tetragonal CoRu4Hf5 (P4/mmm), (110) slab, film 6.8 angstroms in thickness by PBEsol -> calculated band gap 0.00 eV
monoclinic GeBiSbTe4 (P2_1/m) by HSE06 -> calculated band gap 0.77 eV [experiment: GeBiSbTe4 (trigonal, R-3m): band gap 0.2 eV]
hexagonal Al2Pt3Sc (P6_3/mmc), (10-10) slab, film 3.7 angstroms in thickness by HSE12s -> calculated band gap 0.00 eV
rhombohedral Cr2Ti2CN3 (R-3m) by TASK -> calculated band gap 0.00 eV
tetragonal AuPt5V4 (P4/mmm), (110) slab, film 3.8 angstroms in thickness by PBEsol -> calculated band gap 0.00 eV
tetragonal Pt2Th (I4/mmm), (001) slab, film 14.3 angstroms in thickness by HSE06 -> calculated band gap 0.00 eV [experiment: bulk Pt2Th (I4/mmm): band gap 0 eV (metallic, no gap)]
trigonal AlCaSiH (P3m1), (11-20) slab, film 6.2 angstroms in thickness by HSE12 -> calculated band gap 1.07 eV
trigonal Al2Ti6O (P-3m1), (0001) slab, film 18.5 angstroms in thickness by HSE06 -> calculated band gap 0.00 eV
hexagonal CrBaS3 (P6_3/mmc), (10-10) slab, film 11.4 angstroms in thickness by PBEsol+DMFT -> calculated band gap 0.00 eV
tetragonal ZnAuSrSi2 (I-4m2), (100) slab, film 4.3 angstroms in thickness by PBEsol -> calculated band gap 0.00 eV
FrTl2Cl3 (I4/mmm), (100) surface, 4.7 Å film by N12-SX -> calculated band gap 4.61 eV
tetragonal VCs2Cl4Br2 (I4/mmm), (100) slab, film 11.0 angstroms in thickness by PBEsol -> calculated band gap 0.00 eV
orthorhombic Ga2In3As3Sb2 (Imm2), (010) slab, film 6.5 angstroms in thickness by r2SCAN+D3(BJ) -> calculated band gap 0.00 eV
tetragonal Zn2SrAs2 (I4/mmm) by HSE06 -> calculated band gap 0.68 eV
AlIn2Se3 (P1), sheet, 1 layer by r2SCAN+rVV10 -> calculated band gap 2.40 eV
monoclinic In2AuPd8 (C2/m), (110) slab, film 7.7 angstroms in thickness by HISS -> calculated band gap 0.00 eV
tetragonal Al5Co4Ta (P4/mmm), (101) slab, film 11.1 angstroms in thickness by HSE06 -> calculated band gap 0.00 eV
hexagonal Zr3O (P6_322), (11-20) slab, film 14.0 angstroms in thickness by HSE06 -> calculated band gap 0.00 eV
CdGa2SiAs4 (I-42m) by HSE06 -> calculated band gap 1.25 eV
orthorhombic MgTe2 (Pnnm), (010) slab, film 10.6 angstroms in thickness by HSE06 -> calculated band gap 1.39 eV
orthorhombic GaRhY (Pnma), (010) slab, film 8.5 angstroms in thickness by SG4 -> calculated band gap 0.00 eV
hexagonal Co3VZr2 (P6_3/mmc) by HSE06 -> calculated band gap 0.00 eV
orthorhombic Sn2Ag2Ca (Fmmm) by HISS -> calculated band gap 0.00 eV
monoclinic Ag8Ge (C2/m) by HSE12s -> calculated band gap 0.00 eV